DFT results

- MgAg2Zn (Fm-3m), Cd substituting for Mg, 1 in 8: MGGAC density of states within about 0.4 eV of the Fermi level 0.268 states/eV per atom
- WPt3CuAg (I4/mmm, no. 139): PBEsol reflectance at 589 nm 58.69 %, refractive index at 589 nm 3.197, extinction coefficient at 589 nm 3.653, refractive index at 193 nm 1.464, extinction coefficient at 193 nm 1.875
- IrNiSe4 (C2/m, no. 12): rVV10 (remark: without LO-TO splitting) highest zone-center phonon frequency 237 cm-1
- rorisite (CaFCl), substitutional Se on the Cl site, 1-in-8 doping, with +1.2% equibiaxial strain parallel to (001): PBEsol (remark: doubtful) largest spin moment on one atom 0.578 μB
- HfZrCN (P4mm, no. 99): r²SCAN+SOC density of states within about 0.4 eV of the Fermi level 0.227 states/eV per atom
- La2Zn7Ga (P-4m2, no. 115), neutral Zn vacancy (site 2 of 5), 30-atom supercell: OFR2 density of states within about 0.4 eV of the Fermi level 0.589 states/eV per atom
- Ir8Pd (I4/mmm, no. 139), (0 0 1)-oriented surface, 7.7 Å thin film: BEEF-vdW (remark: doubtful: it includes the strain energy of another functional's geometry) surface energy 2.74 J/m2
- SrIrNiSb2 (P4/nmm, no. 129), (1 0 0)-oriented surface, 9.1 Å thin film: HSE06 density of states within about 0.2 eV of the Fermi level 0.520 states/eV per atom
- Sc4S (R-3m, no. 166), (10-11)-oriented surface, 5.8 Å thin film: r²SCAN+rVV10 (remark: doubtful: the cells may differ in a second way, such as a distortion that only some of them made, so their differences needn't come from the stated change) work function 3.48 eV
- Y2RhNiAl, film with its surfaces parallel to the (100) planes, thickness ≈ 8 Å, indices referred to the ordered cell, In substituted for the outermost Al: PBEsol mean distance to the nearest neighbour 2.597 Å, height between the outermost atoms 6.730 Å, distance from a replaced site to the nearest atom of the rest of the film 2.667 Å
- Pd3ZnO6 (Cmmm, no. 65), neutral Pd vacancy (4-fold site), 40-atom host supercell, chemical potentials taken from the elemental phases: PET-OMat-S (machine-learned potential) formation energy 3.09 eV
- stishovite (SiO2) (P42/mnm), As substituting for Si, 1 in 8: r2SCAN (remark: doubtful) calculated widest gap near the Fermi level 2.723 eV; vs observed: undoped SiO2 (P42/mnm): optical gap = 8.75 eV (single crystal, 290 K, optical absorption threshold)
- Nb15Ru (Pm-3m, no. 221): TM density of states within about 0.4 eV of the Fermi level 1.247 states/eV per atom
- CsRbAgSb (P21/m), Ra substituting for Rb, 1 in 8: r²SCAN+D3(BJ) (remark: doubtful) net spin moment of the cell 0.137 μB, largest spin moment on one atom 0.012 μB
- HfTiSSe2Te (Pm, no. 6): PET-MAD-S 1.6 (machine-learned potential) (remark: doubtful: it includes the strain energy of another functional's geometry) energy of mixing from Hf2SSe2Te and Ti2SSe2Te in the Pm structure 4.944 meV/atom
- cooperite (PtS), substitutional Ge on the S site, site fraction 1/16: vdW-DF (remark: doubtful: the moment doesn't fit the electron count, so bands are partly filled on this k-mesh) net spin moment of the cell 0.949 μB, largest spin moment on one atom 0.136 μB
- MnFeIr6 (P4/mmm, no. 123): PBEsol net magnetic moment 0.51 μB/atom
- In2Al (C2/c, no. 15), (0 0 1)-oriented surface, 13.3 Å thin film: HISS calculated band gap 0.00 eV
- Co6SiGe2 (P-62m, no. 189), substitutional Ga on the Ge site, site fraction 1/6: r2SCAN density of states within about 0.4 eV of the Fermi level 0.825 states/eV per atom, spin polarisation near the Fermi level -68.44 %, net spin moment of the cell 22.34 μB, largest spin moment on one atom 1.450 μB
- CrSb3S8 (R-3m, no. 166), ultrathin sheet, thickness 1 layer: HSE03 net magnetic moment 0.14 μB/atom
- LiCdHgGaTe4 (I-4, no. 82): PBEsol calculated band gap 0.91 eV
- La3IrAu (Cmcm, no. 63), neutral Ir vacancy, 30-atom supercell: OFR2 density of states within about 0.4 eV of the Fermi level 1.106 states/eV per atom
- YZn3, (001) film, about 10 Å thick: HSE06 work function 3.20 eV
- PdHgRh2O6 (Cmmm, no. 65), substitutional Cl on the O site (2-fold site), site fraction 1/18: r2SCAN density of states within about 0.4 eV of the Fermi level 0.603 states/eV per atom
- V4AuC2S (P-6m2, no. 187), substitutional Ti on the vanadium site (site 2 of 2), site fraction 1/16: PBEsol density of states within about 0.4 eV of the Fermi level 0.630 states/eV per atom
- Au4Si (C2221, no. 20): r2SCAN density of states within about 0.4 eV of the Fermi level 0.138 states/eV per atom
- RhCoZnGa (F-43m, no. 216), neutral antisite Ga on the Rh sublattice, 32-atom supercell: PBEsol density of states within about 0.4 eV of the Fermi level 0.457 states/eV per atom
- ZnCr2Te4 (Fd-3m): HSE06 density of states within about 0.4 eV of the Fermi level 0.063 states/eV per atom, spin polarisation near the Fermi level 87.19 %, largest spin moment on one atom 3.377 μB
- YbZnPb (P63mc), (10-10) surface, 16.3 Å film: PBEsol density of states within about 0.2 eV of the Fermi level 2.766 states/eV per atom
- CoPt2Cu, film with its surfaces parallel to the (110) planes, thickness of about 8 Å, with substitution of the outermost Co by Rh: vdW-DF2 density of states within about 0.2 eV of the Fermi level 1.227 states/eV per atom, spin polarisation near the Fermi level -44.10 %, largest spin moment on one atom 1.893 μB
- SrHSBr (P63mc, no. 186): PBEsol formation energy -1.45 eV/atom
- Nb3CrAl2C2 (P3m1), Sn substituting for Al (15-fold site), 1 in 8: PBEsol substitution energy 0.27 eV